Simulation summary

Compound  Symmetry  System  expt.  Method  Result
Si4C  I41/amd  P substituting for Si (next to 2 C), 1 in 40  -  r2SCAN  length of lattice vector a 3.527 Å; cell length c 25.30 Å; average bond length at the dopant site (2 nearest neighbors) 1.994 Å; atomic volume change ΔΩ/Ω_0 -0.191 %
Rb3Li2I5  Immm, orthorhombic  -  -  HSE06  length of lattice vector a 4.588 Å; lattice parameter b 6.264 Å; cell length c 27.30 Å
K8Na3Tl13  R-3m, rhombohedral  strontium atom occupying a potassium lattice site (12-fold site), site fraction 1/8  -  r2SCAN  length of lattice vector a 11.20 Å; cell length c 22.88 Å; average bond length at the dopant site (12 nearest neighbors) 3.717 Å; atomic volume change ΔΩ/Ω_0 -0.817 %
CaPdTeO6  P312, trigonal  -  -  HSE06  length of lattice vector a 5.137 Å; cell length c 5.076 Å; density ρ 5.298 g cm⁻³; avg. NN distance r_NN 1.982 Å; mean Te–neighbor distance (6 nearest neighbors) 1.925 Å
avogadrite (KBF4)  Pnma  -  a = 8.659, b = 5.48, c = 7.03 Å (diffraction, on the paper's own axes), density 2.56 g/cm³  HSE06  length of lattice vector a 8.728 Å; lattice parameter b 5.541 Å; cell length c 7.100 Å; density ρ 2.435 g cm⁻³; avg. NN distance r_NN 1.624 Å; shortest nearest-neighbor distance 1.388 Å
antifluorite magnesium methanide  -  iridium atom occupying a magnesium lattice site, site fraction 1/32  -  r2SCAN  length of lattice vector a 5.445 Å; average bond length at the dopant site (4 nearest neighbors) 2.249 Å; atomic volume change ΔΩ/Ω_0 1.095 %
chalcopyrite CuAlS2  I-42d  -  a = 5.323, c = 10.44 Å (chalcopyrite, 298 K)  r2SCAN  length of lattice vector a 5.293 Å; cell length c 10.46 Å
chalcopyrite silver gallium diselenide  I-42d, tetragonal  chlorine atom occupying a selenium lattice site, site fraction 1/16  -  r2SCAN  length of lattice vector a 6.021 Å; cell length c 11.15 Å; average bond length at the dopant site (4 nearest neighbors) 2.743 Å; atomic volume change ΔΩ/Ω_0 1.526 %
Co5Pt7  Cm, monoclinic  iron atom occupying a cobalt lattice site (site 4 of 5), site fraction 1/15  -  r2SCAN  length of lattice vector a 11.30 Å; lattice parameter b 3.821 Å; cell length c 8.538 Å; average bond length at the dopant site (12 nearest neighbors) 2.615 Å; atomic volume change ΔΩ/Ω_0 0.091 %
BaLaSi2  P2_1/m, monoclinic  -  -  r2SCAN  length of lattice vector a 4.666 Å; lattice parameter b 6.755 Å; cell length c 7.782 Å
BeZnTe2  Cm, monoclinic  -  -  PBEsol  length of lattice vector a 7.152 Å; lattice parameter b 4.134 Å; cell length c 7.172 Å; density ρ 5.472 g cm⁻³; avg. NN distance r_NN 2.482 Å; mean Te–neighbor distance (4 nearest neighbors) 2.534 Å
Y3Sc5N8  Cm, monoclinic  sulfur atom occupying a nitrogen lattice site (site 4 of 8), site fraction 1/16  -  r2SCAN  length of lattice vector a 21.77 Å; lattice parameter b 3.327 Å; cell length c 5.753 Å; average bond length at the dopant site (6 nearest neighbors) 2.489 Å; atomic volume change ΔΩ/Ω_0 2.905 %
ScZr2Co  -  thin film exposing the (100) face, thickness: approx. 9 Å, indexing: ordered cell  -  PBEsol  length of lattice vector a 5.672 Å; lattice parameter b 8.916 Å; avg. NN distance r_NN 2.471 Å; thickness between the outermost atoms 8.092 Å
ZrNb3Al2C2  P3m1  -  -  r2SCAN  length of lattice vector a 3.148 Å; cell length c 14.13 Å
ZrTi3Zn8  P3m1, trigonal  -  -  r2SCAN  length of lattice vector a 5.073 Å; cell length c 8.203 Å
wurtzite cadmium(II) selenide  -  molybdenum atom occupying a cadmium lattice site, site fraction 1/18  -  r2SCAN  length of lattice vector a 4.331 Å; cell length c 7.070 Å; average bond length at the dopant site (4 nearest neighbors) 2.490 Å; atomic volume change ΔΩ/Ω_0 -0.513 %
La6CSb2  -  thin film exposing the (111) face, thickness: approx. 12 Å, indexing: ordered cell  -  PBEsol  length of lattice vector a 7.050 Å; avg. NN distance r_NN 2.705 Å; thickness between the outermost atoms 8.615 Å
MgZn3Ga2  Immm, orthorhombic  -  -  r2SCAN  length of lattice vector a 4.099 Å; lattice parameter b 7.903 Å; cell length c 12.47 Å
Hf2Zr3CrN6  P-3m1  Nb substituting for Zr (site 2 of 2), 1 in 9  -  PBEsol  length of lattice vector a 3.173 Å; cell length c 15.15 Å; average bond length at the dopant site (6 nearest neighbors) 2.242 Å; atomic volume change ΔΩ/Ω_0 -0.636 %
double perovskite strontium aluminum tantalate  -  iron atom occupying a tantalum lattice site, site fraction 1/4  -  HSE06  length of lattice vector a 7.724 Å; average bond length at the dopant site (6 nearest neighbors) 1.863 Å; atomic volume change ΔΩ/Ω_0 -2.096 %
Cd2Hg2ZnTe5  I-4m2, tetragonal  arsenic atom occupying a tellurium lattice site (next to 4 Hg), 4% As-doped  -  r2SCAN  length of lattice vector a 4.542 Å; cell length c 32.56 Å; average bond length at the dopant site (4 nearest neighbors) 2.567 Å; atomic volume change ΔΩ/Ω_0 -1.070 %
RbHSeO4  P1  -  -  HSE06  length of lattice vector a 4.660 Å; lattice parameter b 7.738 Å; cell length c 10.78 Å
TaMo3Se8  Pmm2, orthorhombic  sulfur atom occupying a selenium lattice site (site 3 of 4), site fraction 1/16  -  r²SCAN+D3(BJ)  length of lattice vector a 3.333 Å; lattice parameter b 12.89 Å; cell length c 5.776 Å; average bond length at the dopant site (3 nearest neighbors) 2.414 Å; atomic volume change ΔΩ/Ω_0 -0.641 %
B20 RuGe  -  cobalt atom occupying a ruthenium lattice site, site fraction 1/16  -  r2SCAN  length of lattice vector a 4.846 Å; average bond length at the dopant site (13 nearest neighbors) 2.746 Å; atomic volume change ΔΩ/Ω_0 -0.656 %